Computed values

We ran MS0 on BeHg3S4 (space group No. 121) and found that its enthalpy of formation is -0.39 eV per atom. When Ga3InP3Sb (space group No. 6) is calculated with PBEsol, the enthalpy of formation is -0.21 eV per atom. We ran PBEsol on AlPSZn (space group No. 160) and found that its ε_s is 9.9. We ran TASK on AgNO3 (space group R-3c) and found that its calculated E_g (direct) is 2.769 eV. We ran WC on pentacopper silicide (space group No. 189) and found that its DOS within ~0.2 eV of E_F is 0.306 states/eV per atom. We ran HSE06 on AuLaSnZn2 (space group No. 44) and found that its DOS within ~0.2 eV of E_F is 0.304 states/eV per atom. When CuSn2As3 (space group Cc) is calculated with PBEsol, the Hill-averaged shear modulus G_H is 26.98 GPa, the E_Hill is 70.81 GPa, the ν_VRH is 0.312, the polycrystalline longitudinal sound velocity is 4.141 km/s, the transverse acoustic velocity v_T in polycrystalline form is 2.165 km/s and the Debye temperature from elastic constants is 245.7 K. We ran TASK on Mg5Se3Te2 (space group No. 44) and found that its CBM effective mass is 0.41 m0. When BaPbTe2 (space group No. 160) is calculated with r²SCAN, the mass per unit volume is 6.315 g/cm3, the ⟨d_NN⟩ is 3.353 Å, the lattice constant a is 4.723 Å, the lattice constant c is 24.49 Å and the ⟨d_NN⟩ (Pb site, 6-fold coordination) is 3.311 Å. We ran rev-vdW-DF2 on Cu3Au-type Ir3Ta and found that its volume per atom is 14.8 Å^3/atom. Experiment gives Ir3Ta (Pm-3m) a volume of 14.70 Å³/atom (diffraction). We ran AM05 on AlIn2Y3 (space group No. 123) and found that its volume per atom is 24.6 Å^3/atom. We ran HSE06 on Fe2NiSi (space group No. 216) and found that its enthalpy of formation is -0.33 eV per atom. When CuTa3 (space group No. 223) is calculated with LDA, the bulk modulus is 214 GPa. When scheelite-type SrMoO4 (space group I41/a) is calculated with SOGGA11 (remark: doubtful: it includes the strain energy of another functional's geometry), the enthalpy of formation is -2.26 eV per atom. Measurements on SrMoO4 (I41/a) find a formation enthalpy of -1561.1 kJ/mol (298 K). When silver indium telluride (space group No. 121) (under biaxial strain of -1% in the (110) plane) is calculated with PBEsol, the calculated E_g (direct) is 1.000 eV. Experiment gives unstrained AgInTe2 (I-42d) a smallest direct gap of 1.12 eV (300 K, absorption). We ran vdW-DF3-opt2 on Al3CuNbTa (space group No. 160) (remark: without LO-TO splitting) and found that its highest phonon wavenumber at q = 0 (without LO–TO splitting) is 540 cm^-1.